Calculated properties

Compound	Space group	System	Functional	Result	experiment
Fe₂CoPd₅	P4/mmm	biaxial ε_∥ = -0.75%, (100) plane	EAM (force field)	total energy per atom referenced to zero strain 1.361 meV/atom; mean in-plane stress σ_∥ (positive = tensile) -2.131 GPa	-
CoPd₃Ni₂	Amm2	biaxial ε_∥ = +2%, (001) plane	EAM (force field)	total energy per atom referenced to zero strain 6.999 meV/atom; mean in-plane stress σ_∥ (positive = tensile) 4.175 GPa	-
AgTaO₃	Pm3̄m	biaxial ε_∥ = -1%, (001) plane	r²SCAN	average volume per atom 12.3 Å3/atom	unstrained AgTaO3 (R3c): volume = 12.10 Å³/atom (diffraction)
TiVC₂	R3̄m	-	PBE	lattice parameter a 2.995 Å; lattice parameter c 14.72 Å; mass density 5.349 g/cm^3; mean nearest-neighbour (NN) spacing 2.108 Å; distance from carbon to the closest atom in its first coordination shell 2.095 Å; distance from C to its farthest first-shell neighbor 2.147 Å	-